At the r2SCAN level, tetragonal HfPd$_2$Cu in No. 139 shows a volume of 15 Å³/atom. At the PET-OMat-S (machine-learned potential) level, tetragonal Na$_2$MnSnSe$_4$ in No. 82 (+2.4% uniaxial strain along [001]) (remark: doubtful: it relaxed to a cell whose proportions differ from the given one's by over 8%) shows a volume of 30 Å³/atom. Experiment gives SnO2 (P42/mnm) a volume of 11.91 Å³/atom (diffraction). According to LDA+U, fluorite-type SnO$_2$ has a volume of 11 Å³/atom. At the PET-OMat-S (machine-learned potential) level, monoclinic Sr$_2$Mg$_2$ZnHg$_3$Si$_4$ in No. 8 shows a volume of 22 Å³/atom. At the r2SCAN level, orthorhombic Mg2Zn3SeSTe3 in C222_1, No. 20 shows a volume of 27 Å³/atom. According to r2SCAN, orthorhombic Na$_2$HgSnS$_2$Te$_2$ in No. 42 (+1% uniaxial strain along [001]) has a volume of 32 Å³/atom. According to SevenNet-l3i5 (machine-learned potential), VNiGe in P-62m has a volume of 13 Å³/atom. At the r2SCAN level, BaPd2S4 in P21/m (-1.6% biaxial strain in the (001) plane) shows a volume of 22 Å³/atom. Measurements on BaBiO3 (C2/m) at ambient pressure find a volume of 16.35 Å³/atom (diffraction). According to mBEEF, BaBiO3 in Pm-3m (at 4 GPa) has a volume of 16 Å³/atom. At the r2SCAN+rVV10 level, trigonal Sn$_3$ZrS$_3$Se$_5$ in No. 156 shows a volume of 25 Å³/atom. According to HSE12s, rhombohedral NiCo$_3$Ge$_3$Si in No. 146 (-0.8% biaxial strain in the (10-10) plane) has a volume of 11 Å³/atom. At the r2SCAN level, IrRu6 in R-3m shows a volume of 14 Å³/atom. According to optPBE-vdW, trigonal Co$_3$Zn$_2$Ga in No. 164 has a volume of 12 Å³/atom. At the MACE-MPA-0 (machine-learned potential) level, Mo2In2C in P63/mmc (+2% biaxial strain in the (0001) plane) shows a volume of 17 Å³/atom. At the PBEsol level, monoclinic SrMgO$_4$ in No. 5 (+1% biaxial strain in the (100) plane) shows a volume of 12 Å³/atom. At the r2SCAN+D3(BJ)-ATM level, triclinic C$_6$H$_{12}$Se$_2$ in No. 2 shows a volume of 10 Å³/atom. According to r2SCAN, orthorhombic TiNb$_6$In in No. 38 (at 3 GPa) has a volume of 18 Å³/atom. At the GAM level, hexagonal Sr$_2$CuZn$_2$Sb$_3$ in No. 194 shows a volume of 29 Å³/atom. At the PBEsol level, rhombohedral Sc$_4$AuAg$_2$In in No. 166 shows a volume of 20 Å³/atom. At the r2SCAN+D3(BJ) level, monoclinic C$_6$H$_5$PO$_3$ in No. 11 (at 1 GPa) shows a volume of 10 Å³/atom. At the PBEsol level, tetragonal MoWO$_6$ in No. 99 (-2.4% uniaxial strain along [110]) shows a volume of 14 Å³/atom. Measurements on unstrained C18H16N2O4 (P-1) find a volume of 9.92 Å³/atom (293 K, diffraction). According to r2SCAN+D3(BJ), triclinic C$_{18}$H$_{16}$N$_2$O$_4$ in No. 2 (-3% biaxial strain in the (100) plane) has a volume of 9 Å³/atom. At the SOGGA11 level, tetragonal Ta$_4$RhAl in No. 97 shows a volume of 17 Å³/atom. According to BEEF-vdW, murdochite-type Mg$_6$MnO$_8$ (-1% uniaxial strain along [001]) has a volume of 10 Å³/atom. At the r2SCAN level, monoclinic Sr$_4$Ni$_3$AuIn$_4$ in No. 6 shows a volume of 24 Å³/atom. According to LDA, tetragonal CaMgPF in No. 129 has a volume of 17 Å³/atom. According to HSE06, orthorhombic NbW$_3$C$_4$ in No. 42 has a volume of 11 Å³/atom. At the r2SCAN level, rhombohedral Li$_2$CaAg$_2$Bi$_2$ in No. 166 shows a volume of 23 Å³/atom. At the PBEsol level, trigonal La$_9$Co$_2$NiBi$_3$ in No. 164 (+2.4% uniaxial strain along [1-100]) shows a volume of 29 Å³/atom. When Cr2Se3 (R-3) is measured, the volume is 19.49 Å³/atom (diffraction). According to PET-OMat-S (machine-learned potential), trigonal Cr$_2$Se$_3$ in No. 163 has a volume of 21 Å³/atom. At the HSE06 level, Sr3Ga2As4 in C2/c shows a volume of 27 Å³/atom. According to SevenNet-0 (machine-learned potential), tetragonal SbSO in No. 139 has a volume of 18 Å³/atom.